monoclinic Ba2Sr4N3H3 (C2/m, monoclinic) / GGA-PBEsol / formation energy: -0.64 eV per atom
TiMn2Pt3 (Cmmm) / r2SCAN meta-GGA (remark: not the ground state; doubtful) / formation energy: -0.81 eV per atom
tetragonal HfPdCu (I4mm, tetragonal) / BLYP (remark: doubtful: it includes the strain energy of another functional's geometry) / formation energy: -0.53 eV per atom
zinc silicate-V (Imma, orthorhombic) / BEEF-vdW (remark: doubtful: it includes the strain energy of another functional's geometry) / formation energy: -1.96 eV per atom [observed: Zn2SiO4 (R-3): formation enthalpy = -1636.7 kJ/mol (298 K)]
tetragonal Ag2Fe2Rh8Al3Ga (I4/mmm, tetragonal) / r2SCAN meta-GGA (remark: doubtful: it includes the strain energy of another functional's geometry) / formation energy: -0.50 eV per atom
orthorhombic Hg3Zn2Te5 (Imm2, orthorhombic) / HSE06 hybrid DFT / formation energy: -0.41 eV per atom
orthorhombic Ga6N2As3Sb (Pmm2, orthorhombic) / r2SCAN meta-GGA / formation energy: -0.23 eV per atom
monoclinic PbSn2HgTe4 (P2/m, monoclinic) / SevenNet-l3i5 (machine-learned potential) / formation energy: -0.26 eV per atom
MgRuO4 (P2/c) / r2SCAN meta-GGA / formation energy: -1.62 eV per atom
tetragonal Ir3ZnGa2 (P4/mmm, tetragonal) / GGA-PBEsol / formation energy: -0.37 eV per atom
monoclinic Zr2GaSe3S (C2/m, monoclinic) / GGA-PBEsol / formation energy: -1.18 eV per atom
B19 TiPd (Pmma, orthorhombic) / r2SCAN meta-GGA / formation energy: -0.55 eV per atom
Au4Li2Pd (Immm) / GGA-PBEsol / formation energy: -0.35 eV per atom
Ta4Ti2SnPb (C2) / SevenNet-0 (machine-learned potential) / formation energy: -0.01 eV per atom
normal spinel manganese gallate / GGA-PBEsol (remark: not the ground state) / formation energy: -1.81 eV per atom
monoclinic InGaSe3 (Cc, monoclinic) / GGA-PBEsol / formation energy: -0.52 eV per atom
BaCaGe (Pnma) / r2SCAN meta-GGA / formation energy: -0.72 eV per atom
TaTiNb2Zn12 (I4/mmm) / BEEF-vdW (remark: doubtful: it includes the strain energy of another functional's geometry) / formation energy: -0.12 eV per atom
rhombohedral Lu3TeSe2H3 (R32, rhombohedral) / SCAN+rVV10 / formation energy: -1.38 eV per atom
hexagonal Lu3Au5 (P-62m, hexagonal) / DFT-LDA (remark: doubtful: it includes the strain energy of another functional's geometry) / formation energy: -0.83 eV per atom
Nb3Al2C (P4132) / optB88-vdW (remark: doubtful: it includes the strain energy of another functional's geometry) / formation energy: -0.50 eV per atom
monoclinic Mn2FePtNiPd7 (Cm, monoclinic) / GGA-PBEsol / formation energy: -0.15 eV per atom
monoclinic LaPrAg2O5 (Cm, monoclinic) / GGA-PBEsol / formation energy: -2.03 eV per atom
tetragonal BaMgAu2Zn (I-4m2, tetragonal) / HSE06 hybrid DFT (remark: doubtful: it includes the strain energy of another functional's geometry) / formation energy: -0.55 eV per atom
trigonal Zr3NbAl2C2 (P3m1, trigonal) / r2SCAN meta-GGA / formation energy: -0.73 eV per atom
trigonal ScAgTe2 (P-3m1, trigonal) / SOGGA (remark: doubtful: it includes the strain energy of another functional's geometry) / formation energy: -0.73 eV per atom
tetragonal Ta2Al (I4/mcm, tetragonal) / GGA-PBEsol / formation energy: -0.13 eV per atom [observed: Ta2Al (P42/mnm): formation enthalpy = -34.2 kJ/mol (298 K, Knudsen effusion mass spectrometry)]
monoclinic dicopper tin trisulfide / GGA-PBEsol / formation energy: -0.38 eV per atom [observed: formation enthalpy = -263.8 kJ/mol (powder, measured enthalpy of 2CuS + SnS reaction)]
CaPd2GeSi (I4mm) / HSE06 hybrid DFT (remark: doubtful: it includes the strain energy of another functional's geometry) / formation energy: -0.83 eV per atom
monoclinic Y2IrGe (P2_1/m, monoclinic) / DFT-LDA (remark: doubtful: it includes the strain energy of another functional's geometry) / formation energy: -0.89 eV per atom
AlB2-type HfB2 (P6/mmm) / optB88-vdW (remark: doubtful: it includes the strain energy of another functional's geometry) / formation energy: -1.04 eV per atom [observed: formation enthalpy = -1.163 eV/atom (hexagonal, 298 K)]
monoclinic Y4Ni2Ru2Ga (Cm, monoclinic) / r2SCAN meta-GGA / formation energy: -0.47 eV per atom